Computed values

formula	symmetry	system	lab value	functional	remark	result
NiAl3	No. 47	-	-	PBEsol+DMFT	-	largest lasting magnetic moment of any d shell in the paramagnetic regime 0.036 μB; max. instantaneous d moment 0.979 μB; quasiparticle mass renormalisation 1.097
SrLa2PbO6	No. 148	-	-	SevenNet-l3i5 (machine-learned potential)	-	ΔHf -2.53 eV/atom
Sr2PtSe	No. 123	-	-	DD-RSH-CAM	-	calculated band-gap energy 1.95 eV
Nb4AsP3	No. 8	-	-	PET-OMat-S (machine-learned potential)	-	volume per atom 16.6 A^3/atom
RbLiBr2	No. 71	external pressure of 6 GPa	RbLiBr2 (Cmcm) at ambient pressure: volume = 31.56 Å³/atom (diffraction)	WC	-	volume per atom 24.8 A^3/atom
InAl2As3	I-4m2	on the lattice of InAl2P3	-	DD-r2SCANH	-	calculated min. direct gap 2.326 eV
CdZn3SeTe3	No. 38	-	-	DFT-r2SCAN	-	volume per atom 28.6 A^3/atom
Cu2MoBr6	No. 148	+2.4% (0001) biaxial strain	-	HSE06+D3(BJ)	-	volume per atom 25.4 A^3/atom
CaLaAuNi	No. 38	-	-	DFT-r2SCAN	-	ΔHf -0.49 eV/atom
Sc5Co4Fe	No. 123	-	-	DFT-r2SCAN	-	volume per atom 15.9 A^3/atom
Sb4Se3	No. 166	uniaxial [1-100] strain of -2%	-	DFT (LDA)	-	volume per atom 26.5 A^3/atom
Sr3Be3Sb2AsH3	No. 146	-	-	r2SCAN+D3(BJ)-ATM	doubtful: it includes the strain energy of another functional's geometry	ΔHf -0.78 eV/atom
ZnGeAs2	No. 160	-	ZnGeAs2 (chalcopyrite, I-42d): band gap = 1.15 eV (at Γ)	v2-sregTM	-	calculated band-gap energy 0.00 eV
L12 FePd3	-	-	-	r2SCAN+rVV10	-	volume per atom 14.3 A^3/atom
Cd3SnS2Se2	No. 65	-	-	DFT-r2SCAN	-	ρ 6.210 g/cm^3; average distance from each atom to its closest neighbor 2.791 angstrom; a 8.018 angstrom; cell length b 11.24 angstrom; c 4.025 angstrom; average distance from the Cd site to its 6 nearest neighbors 2.812 angstrom
LuBrI2	No. 11	-1.5% (010) biaxial strain	-	HSE06+D3(BJ)	-	lowest optical phonon frequency at Γ (imaginary shown as negative) 42.63 1/cm
Pt3Mg	Pm-3m	-	-	DFT-PBEsol	-	electronic density of states near the Fermi level (within about 0.4 eV) 0.761 states/eV per atom; highest phonon frequency at q = 0 for the cell used in the calculation 290.5 1/cm
Cd2SiO4	No. 122	-	-	rMS-RPBEl	-	calculated min. direct gap 1.969 eV
Hg3HfTi2N6	No. 12	-	-	DFT-r2SCAN	-	directional harmonic mean hole mass ⟨1/mh*⟩⁻¹ 0.433 m_e
Hg2Cd2Se3Te	No. 6	+0.75% (100) biaxial strain	-	Stillinger-Weber (force field)	-	volume per atom 29.6 A^3/atom
Ta2S5	No. 15	-	-	DFT-PBEsol	doubtful	me* 0.25 m_e
IrPt4	I4/m	-	-	DFT-PBEsol	without LO-TO splitting	maximum zone-center phonon frequency (no LO-TO splitting) 180 1/cm
TiAg2Zn	No. 139	-	-	r2SCAN-L	-	volume per atom 16.3 A^3/atom
TaCuGe2	No. 123	-	-	DFT-r2SCAN	-	ΔHf 0.13 eV/atom
ZrMo2Te6	No. 162	-	-	DFT-HSE06	-	calculated band-gap energy 0.00 eV
YCrO3	No. 167	-	-	DFT-r2SCAN	not the ground state	volume per atom 10.9 A^3/atom
rhombohedral BaTiO3	-	-	volume = 12.83 Å³/atom (diffraction)	DFT-r2SCAN	-	volume per atom 13.0 A^3/atom
scheelite CaWO4	-	-	-	DFT (LDA)	-	calculated min. direct gap 4.179 eV
KTlSeS	No. 46	uniaxial [010] strain of +0.75%	-	DFT-PBEsol	-	volume per atom 27.2 A^3/atom
TiTaAl6	P4/mmm	-	-	HISS	-	calculated band-gap energy 0.00 eV
Hf2Rh	No. 140	-	-	vdW-DF3-opt1	-	electronic density of states near the Fermi level (within about 0.2 eV) 1.207 states/eV per atom
NiPdAg2O4	No. 10	-1% (001) biaxial strain	-	DFT-r2SCAN	-	lowest optical phonon frequency at Γ (imaginary shown as negative) 27.57 1/cm